Calculated properties

AlNaCs<sub>2</sub>Cl<sub>6</sub> [Fm-3m, no. 225]; GGA-PBEsol; ΔE<sub>f</sub>: -1.90 eV/atom
WCdBa<sub>2</sub>O<sub>6</sub> [C2/m, no. 12]; HSE; V/N: 14.6 A^3/atom
Ni<sub>2</sub>MgTb [Fm-3m, no. 225]; r²SCAN (remark: 4f moments left out; the magnetic order is undecided); total magnetic moment per atom: 0.00 μB per atom
3R beta-CuSCN [R3m, no. 160]; HSE; calculated minimum direct band gap: 3.79 eV [experimental value: CuSCN (rhombohedral beta-CuSCN, R3m): smallest direct gap 3.84 eV (film, UV-vis absorption)]
Ir<sub>12</sub>Ba<sub>7</sub>B<sub>12</sub> [R-3m, no. 166]; r²SCAN; energy width of the hyperbolic regime: 0.00 eV; C* value in CIELAB colour space: 1; CIELAB L*: 71; CIELAB a*: 0.00; CIE 1976 colour parameter b*: 1; lowest principal plasma energy: 1.62 eV
Pt<sub>3</sub>Ba<sub>2</sub>KSb<sub>3</sub> [P6<sub>3</sub>/mcm, no. 193]; r²SCAN+rVV10; calculated bandgap energy: 0.00 eV
Ca<sub>3</sub>BN<sub>4</sub> [P4/mmm, no. 123]; r²SCAN; total magnetic moment per atom: 0.00 μB per atom
TlIn5S6 [P21/m]; r²SCAN+rVV10; ΔE<sub>f</sub>: -0.71 eV/atom
Zr<sub>2</sub>CaS<sub>3</sub> [P-3m1, no. 164]; r²SCAN+rVV10; ΔE<sub>f</sub>: -1.90 eV/atom
LuCsS<sub>2</sub> [P6<sub>3</sub>/mmc, no. 194]; r²SCAN; optical dielectric constant: 4.77
cubic SnCa<sub>2</sub> [Fm-3m, no. 225]; r²SCAN; V/N: 35.8 A^3/atom
langasite-type Ga<sub>2</sub>Ba<sub>3</sub>Ge<sub>4</sub>O<sub>14</sub>; r²SCAN; ρ<sub>calc</sub>: 5.50 g/cm³; ΔE vs. competing phases: 14 meV atom⁻¹; cohesive energy per atom: 5.24 eV/atom
CsGeSbCl6 [R3]; r²SCAN+rVV10; calculated minimum direct band gap: 2.30 eV
Bi<sub>12</sub>Os<sub>4</sub>Ba [Im-3, no. 204]; r²SCAN; V/N: 27.6 A^3/atom
PbSiO<sub>4</sub> [I4<sub>1</sub>/amd, no. 141]; r²SCAN; ρ<sub>calc</sub>: 7.13 g/cm³; ΔE vs. competing phases: 131 meV atom⁻¹; cohesive energy per atom: 5.00 eV/atom
HgTlCs<sub>2</sub>Br<sub>4</sub>Cl<sub>2</sub> [I4/mmm, no. 139]; r²SCAN+rVV10; ρ<sub>calc</sub>: 5.18 g/cm³; ΔE vs. competing phases: 23 meV atom⁻¹; cohesive energy per atom: 2.66 eV/atom; DOS(E<sub>F</sub>): 0.12 per eV per atom
HgK<sub>2</sub>O<sub>2</sub> [I4/mmm, no. 139]; HSE; V/N: 21.8 A^3/atom [experimental value: volume 21.42 Å³/atom (diffraction)]
rhombohedral TiBaO<sub>3</sub>, temperature: 300, grain: 20; r²SCAN; τ<sub>4ph</sub>⁻¹/τ<sub>tot</sub>⁻¹ for heat-carrying modes (r2SCAN-BTE, T = 300 K): 6 %; Λ at κ<sub>cum</sub>/κ<sub>L</sub> = 0.5 (r2SCAN phonon BTE, 300 K): 30.2 nm
IrRuBaAs<sub>2</sub> [I-4m2, no. 119]; r²SCAN+rVV10; ρ<sub>calc</sub>: 9.07 g/cm³; ΔE vs. competing phases: -32 meV atom⁻¹; cohesive energy per atom: 5.34 eV/atom; DOS(E<sub>F</sub>): 0.43 per eV per atom
Ga<sub>2</sub>GeTe [I-42d, no. 122]; r²SCAN+rVV10; electron density-of-states effective mass: 0.05 mₑ; effective electron mass m<sub>n</sub>* in the direction of lowest mass: 0.05 mₑ; heaviest principal electron mass: 0.06 mₑ; energy separation to the next conduction band at the CBM: 0.53 eV; hole density-of-states effective mass: 0.84 mₑ; smallest principal effective mass of holes: 0.29 mₑ
Sn<sub>4</sub>MgLi [I4/mcm, no. 140]; r²SCAN; ρ<sub>calc</sub>: 5.77 g/cm³; ΔE vs. competing phases: 148 meV atom⁻¹; cohesive energy per atom: 2.75 eV/atom; DOS(E<sub>F</sub>): 0.64 per eV per atom
NbSnCl<sub>7</sub> [Cm, no. 8]; r²SCAN+rVV10 with independent particles and HSE06's gap, where absorption reaches 1 per μm; threshold energy hν for an absorption coefficient of 1 per micron: 2.62 eV
TaCrH3 [P4/nmm]; r²SCAN; largest local moment: 2.78 Bohr magnetons; magnetic polarization J: 0.00 T; absolute value of the spin polarization at E<sub>F</sub>: 0.0 %; energy change from FM to the most stable non-FM ordering: -412.7 meV per magnetic atom
SnCdNa<sub>2</sub> [P6<sub>3</sub>/mmc, no. 194]; r²SCAN with spin-orbit coupling; E<sub>inv</sub> (r2SCAN, negative for inverted bands): -0.09 eV